Simulation summary

Formula & Space group & Case & Method & Remark & Result & experimental value \\
\hline
Cr2Se3 & P-31c & - & DFT-PBEsol & - & volume 19 Å³ per atom & Cr2Se3 (R-3): volume = 19.49 Å³/atom (diffraction) \\
Rb2MnH4 & I4/mmm & - & DFT-PBEsol & not the ground state & lowest optical phonon at the zone centre (negative if imaginary) 73.13 cm⁻¹ & - \\
Pb6SSe4Te & P3m1, no. 156 & -2.4% (0001) biaxial strain & GFN1-xTB (tight binding) & - & energy relative to the unstrained cell 7.540 meV/atom; mean in-plane stress, positive in tension -1.921 GPa & - \\
CoAu6Al intermetallic & P4/mmm, no. 123 & - & DFT-r2SCAN & not the ground state & theoretical band gap 0.0 eV & - \\
CrCo3 intermetallic & P6_3/mmc, no. 194 & - & DFT (LDA) & - & density of states within about 0.2 eV of the Fermi level 1.150 states/eV per atom & - \\
CaGa2Se2Te2 & Cccm, no. 66 & +2.4% (001) biaxial strain & B3LYP & - & theoretical band gap 2.1 eV & - \\
Rb2LiCrI6 (rubidium lithium chromium iodide) & P-3m1, no. 164 & -2.25% biaxial strain parallel to (0001), zero out-of-plane strain & DFT-PBEsol & - & largest spin moment on one atom 2.958 μB; magnetocrystalline anisotropy (positive for an easy axis) 0.011 meV/atom; magnetocrystalline anisotropy per volume (positive for an easy axis) 0.052 MJ/m³; orbital moment of the most magnetic element 0.082 μB; energy relative to the unstrained cell 4.504 meV/atom; mean in-plane stress, positive in tension -0.916 GPa & - \\
FePtCu2 & I-4m2 & - & PBEsol+SOC & - & density of states within about 0.2 eV of the Fermi level 0.768 states/eV per atom; largest spin moment on one atom 2.877 μB; largest orbital moment on one atom, in size 0.074 μB & - \\
AgCuCdSiTe4 & I-4 & - & PET-OMat-S (machine-learned potential) & - & volume 30 Å³ per atom & - \\
La4AsSe7 & P-4m2, no. 115 & - & SevenNet-0 (machine-learned potential) & without LO-TO splitting & highest zone-center phonon frequency 151 cm⁻¹ & - \\
InGa4P2As3 & Imm2, no. 44 & -1.5% (001) biaxial strain & DFT (LDA) & - & theoretical smallest direct gap 0.529 eV & - \\
GaCu2Ag & P4/mmm & - & DFT-PBEsol & - & bulk modulus 134 GPa & - \\
WTiO4 (tungsten titanium oxide) & Pnna, no. 52 & - & DFT-r2SCAN & doubtful: it includes the strain energy of another functional's geometry & formation energy -2.5 eV per atom & - \\
D019 V3Sn & - & -1% (0001) biaxial strain & SG4 & - & volume 15 Å³ per atom & unstrained V3Sn (P63/mmc): volume = 15.99 Å³/atom (diffraction) \\
Zr2IrGa3 intermetallic & R-3m, no. 166 & - & DFT-HSE06 & - & theoretical band gap 0.0 eV & - \\
Ni2VAl intermetallic & Fm-3m, no. 225 & - & vdW-DF-cx & - & density of states within about 0.2 eV of the Fermi level 0.931 states/eV per atom; mean Fermi velocity 2.362 10⁵ m/s & - \\
monoclinic indium tantalate & - & -2% (010) biaxial strain & DFT-PBEsol & - & mean electron effective mass 1.02 electron masses & - \\
ErLi2Au3 & P4/mmm & - & DFT-r2SCAN & not the ground state & volume 18 Å³ per atom & - \\
KV2Br6 & P-31m & spins alternating (0001) planes & DFT-PBEsol & - & density of states within about 0.4 eV of the Fermi level 0.690 states/eV per atom; largest spin moment on one atom 2.178 μB; energy relative to the ferromagnetic start 1.69 meV per V atom & - \\
Be4HgTe5 (beryllium mercury telluride) & I-4m2, no. 119 & - & PET-OMat-S+D3(BJ) (machine-learned potential) & - & elastic constant C44 39.33 GPa; Poisson's ratio (Hill average) 0.271; longitudinal speed of sound in a polycrystal 4.025 km/s; transverse speed of sound in a polycrystal 2.256 km/s; elastic Debye temperature 258.9 K & - \\
Ti3Si3CN5 & P3m1 & - & DFT-r2SCAN & - & formation energy -1.0 eV per atom & - \\
CH8AsN3O4 & P2_1/c, no. 14 & pressurized to 4 GPa & HSE06+D3 & - & lattice constant a 5.531 Å; lattice constant b 12.65 Å; lattice constant c 7.813 Å; density 2.443 g/cm³; mean distance to the nearest neighbour 1.128 Å; shortest distance from N to its first shell of neighbours 1.009 Å & CH8AsN3O4 (P21/c): a = 6.157, b = 13.705, c = 7.721 Å (single crystal, 295 K, single-crystal X-ray diffraction, on the paper's own axes) \\
Ti2V2C3 (titanium vanadium carbide) & R3m, no. 160 & +2% biaxial strain parallel to (0001), zero out-of-plane strain & rev-vdW-DF2 & - & density of states within about 0.2 eV of the Fermi level 0.546 states/eV per atom & - \\
Na2BePbP2 (sodium beryllium lead phosphide) & P3m1, no. 156 & -2% (0001) biaxial strain & DFT-HSE06 & - & strain normal to the (0001) plane 0.730 % & - \\